DFT results

- Ti2SiGe (C2/m), +2% biaxial strain in the (001) plane: PET-MAD-S 1.6 (machine-learned potential) lowest ω_opt(Γ) (< 0 if imaginary) 37.87 cm^-1
- KNa2BN2 (I4/mmm): DFT-LDA volume per atom 14.3 Å3/atom
- TiO2-II (Pbcn), ε_[001] = +0.8%, uniaxial: DFT (PBEsol) low-frequency dielectric constant 70.6 [measured: unstrained TiO2 (rutile, P42/mnm): static permittivity = 90 (microwave substrate)]
- ordered Mg0.5Zn0.5O (R-3m): MACE-MPA-0 (machine-learned potential) Voigt–Reuss–Hill shear modulus 76.29 GPa, Young's modulus (Voigt–Reuss–Hill average) 197.6 GPa, structural energy difference relative to the R3m form 27.70 meV per atom
- SrPbTi2O6 (P4/mmm): DFT (PBE) (remark: doubtful) reciprocal of the direction-averaged inverse hole effective mass 1.464 mₑ
- BiSb3Pb4O14 (R-3m): MACE-MPA-0+D3(BJ) (machine-learned potential) lowest ω_opt(Γ) (< 0 if imaginary) -219.2 cm^-1
- TiVO4 (I-4m2): DFT-LDA magnetic moment 0.15 μB/atom
- Mg6Zn2Te7Se (Imm2), -1.5% biaxial strain in the (001) plane: DFT-LDA reciprocal of the direction-averaged inverse hole effective mass 0.268 mₑ
- 4H-ZnS (P63mc), -1.5% biaxial strain in the (0001) plane: Stillinger-Weber (force field) (remark: without LO-TO splitting) top zone-centre optical mode 481 cm^-1 [measured: unstrained ZnS (F-43m): highest zone-centre phonon = 277.5 cm⁻¹ (16 K, Raman scattering)]
- Ca3P2 (P-3m1), +1% uniaxial strain along [11-20]: DFT (PBEsol) low-frequency dielectric constant 17.0
- ordered K0.75Li0.25Ge (Pnma): DFT (PBEsol) calculated bandgap 1.13 eV
- Fe7Co5Ni2 (P2/m), (001)-plane biaxial strain: +1%: DFT (PBEsol) volume per atom 11.1 Å3/atom
- ordered YTa0.5Nb0.5O4 (P-4m2), (100)-plane biaxial strain: -0.5%: DFT (PBEsol) total energy per atom referenced to zero strain 0.888 meV per atom, average in-plane stress (σxx + σyy)/2 (tensile > 0) -1.639 GPa
- W2Mo (P-3m1), (0001)-plane biaxial strain: +1.5%: EAM (force field) (remark: without LO-TO splitting) top zone-centre optical mode 233 cm^-1
- HfSiO4 (I-4m2): MACE-MPA-0 (machine-learned potential) volume per atom 11.5 Å3/atom [measured: HfSiO4 (I41/amd): volume = 10.73 Å³/atom (diffraction)]
- CuSe (P42/mmc): PBE+D4 (remark: without LO-TO splitting) top zone-centre optical mode 254 cm^-1 [measured: CuSe (hexagonal CuSe, P63/mmc): highest zone-centre phonon = 262 cm⁻¹ (powder, micro-Raman spectroscopy)]